## hafnia (P4₂/nmc), (100) facet, film 9.0 angstroms in thickness
SevenNet-0 (machine-learned potential) results
surface energy: 1.36 J/m²

## BiSbSeTe₂ (Cm)
r²SCAN results
volume: 33.6 Å³ per atom

## Au, (111) film, about 12 Å thick, with Fe for the outermost Au
PBEsol results
mean distance to the nearest neighbour: 2.696 Å

## In₄PN₃ (P-43m)
PBE results
lattice constant a: 5.279 Å

## Ta₂NbN₃ (R32)
PBE results
energy of formation: -1.13 eV per atom

## CaZrTa₂O₈ (C2), neutral O-site vacancy (V_{O}) (site 2 of 4), 24 atoms/cell
PBE0@PBE results
remark: doubtful
calculated widest gap near the Fermi level: 3.264 eV

## alpha-gallium(III) oxide (R-3c), (0001) facet, film 4.5 angstroms in thickness
PBEsol results
ionization potential: 6.21 eV

## WMoSe₂Te₂ (Pm), 2D form, 1-layer slab
LDA results
electron affinity: 3.82 eV

## HfZr2TiN4 (Pmm2), neutral Zr vacancy (site 2 of 2), 32-atom cell
r²SCAN results
mean outward shift of the defect site's first shell of neighbours: 0.031 Å
largest shift of a host atom: 0.098 Å

## CdBiO₂Cl (P2₁/m)
PBE+D3(BJ) results
lattice constant a: 6.094 Å
lattice constant b: 4.190 Å
lattice constant c: 7.595 Å
density: 6.775 g/cm³
mean distance to the nearest neighbour: 2.256 Å
β of the conventional cell: 100.6 °
experiment: a = 7.588, b = 4.14, c = 6.059 Å (293 K, powder X-ray diffraction, on the paper's own axes)

## K5Cl3Br2 (R-3m), (11-20) surface, 9.0 Å film
AM05 results
remark: doubtful: it includes the strain energy of another functional's geometry
surface energy: 0.24 J/m²

## iron platinum, (110) thin film, roughly 8 Å in thickness, outermost Fe sites occupied by Ni
PBE results
calculated band gap: 0.00 eV

## Mo₂Re (Fmmm), (001) facet, film 6.6 angstroms in thickness
PBE results
calculated band gap: 0.00 eV
experiment: bulk Mo2Re (phase not stated): band gap = 0 eV (a metal, no gap)

## hafnium nitride (P6₃mc), (11-20) facet, film 8.6 angstroms in thickness
PET-OMat-S (machine-learned potential) results
surface energy: 1.28 J/m²

## TiSnSe₄ (P2/m), Bi replacing Se (Bi_{Se}) (next to 1 Sn and 2 Ti), site fraction 1/16
r²SCAN results
remark: doubtful: it includes the strain energy of another functional's geometry
substitution energy: 0.39 eV

## diiron boride (I4/mcm)
PBEsol results
density of states within about 0.2 eV of the Fermi level: 0.836 states/eV per atom
spin polarisation near the Fermi level: -11.35 %
largest spin moment on one atom: 1.683 μB
experiment: ordered moment = 1.9 μB (tetragonal CuAl2-type, for Fe)

## Sr₂TiMnO₆ (P4/mmm)
LDA+U results
remark: not the ground state
net moment: 0.30 μB per atom

## zinc-blende GaSb (F-43m), (110) surface, 6.6 Å film
PBEsol results
remark: doubtful: it includes the strain energy of another functional's geometry
surface energy: 0.60 J/m²

## HfPtS₂Te₂ (Pm), 2D form, 1-layer slab
PBEsol results
density of states within about 0.2 eV of the Fermi level: 0.308 states/eV per atom

## BiSb₃S₃Te₃ (Cm)
SevenNet-0+D3(BJ) (machine-learned potential) results
remark: without LO-TO splitting
top optical phonon: 232 cm⁻¹

## K₄NaCl₅ (C2/m), (100) facet, film 12.8 angstroms in thickness
PBE+D3(BJ) results
ionization potential: 4.82 eV

## SrSnP (P4/nmm), (100) surface, 4.3 Å film
r²SCAN results
work function: 3.42 eV

## InGaAlP₃ (P3m1), (11-20) facet, film 4.0 angstroms in thickness
HSE06@PBE results
calculated band gap: 2.75 eV

## nickel
revPBE results
density of states within about 0.4 eV of the Fermi level: 1.555 states/eV per atom
spin polarisation near the Fermi level: -72.63 %
largest spin moment on one atom: 0.697 μB
experiment: ordered moment = 0.6 μB (fcc, for Ni, 0 K, neutron diffraction)

## silver pertechnetate (I4₁/a), neutral Ag-site vacancy (V_{Ag}), 24 atoms/cell
LDA results
calculated widest gap near the Fermi level: 1.458 eV
calculated gap between filled and empty levels: 0.000 eV

## SiGe (P3m1), In replacing Si (In_{Si}) (site 2 of 4), site fraction 1/16
LDA results
remark: doubtful
net spin moment of the cell: 0.001 μB
largest spin moment on one atom: 0.000 μB

## KHg₂, (110) thin film, roughly 9 Å in thickness, outermost Hg sites occupied by Au
PBEsol results
calculated band gap: 0.00 eV

## WMoN (I4₁md), (110) facet, film 4.5 angstroms in thickness
MACE-MPA-0 (machine-learned potential) results
surface energy: 2.27 J/m²

## Au₂Bi (Fd-3m)
PBEsol results
remark: doubtful
density of states within about 0.4 eV of the Fermi level: 0.216 states/eV per atom

## Li₃Ga₂AlO₆ (C2/m)
PBE+D3(BJ) results
hole mass (harmonic mean over directions): 1.565 m_e

## Fe₃Co₂Ni (P4/mmm)
LDA results
density of states within about 0.4 eV of the Fermi level: 1.181 states/eV per atom
spin polarisation near the Fermi level: -63.37 %
largest spin moment on one atom: 2.620 μB

## ZrVSe₄ (Pc), neutral vanadium interstitial, 24 atoms/cell
PBEsol results
density of states within about 0.4 eV of the Fermi level: 0.435 states/eV per atom
spin polarisation near the Fermi level: 68.30 %
net spin moment of the cell: 8.933 μB
largest spin moment on one atom: 1.762 μB